Calculated properties

[optB86b-vdW] Heusler ZrNi2Sn: volume = 15.4 Å³ per atom; vs observed: volume 15.38 Å³/atom (diffraction)
[EAM (force field)] CoCuPd8 [Cmmm]: volume = 14.2 Å³ per atom
[r2SCAN+D4] trigonal silver dicyanamide (AgC2N3): volume = 13.6 Å³ per atom; vs observed: AgC2N3 (Pnma): volume 14.53 Å³/atom (diffraction)
[HSE12+SOC] Hg2Zn3S2Te3 [Imm2], +2% uniaxial strain along [100]: volume = 27.4 Å³ per atom
[PBEsol] CuAg [P4/nmm]: volume = 14.0 Å³ per atom
[HSE06] Hf3NbAl2 [C2/m]: volume = 19.3 Å³ per atom
[rigid-ion Morse (force field)] Mg3ZnO4 [Pmmm], -1% uniaxial strain along [010]: volume = 9.4 Å³ per atom
[PBEsol] Nb2GaC (niobium gallium carbide) [R3m]: volume = 14.1 Å³ per atom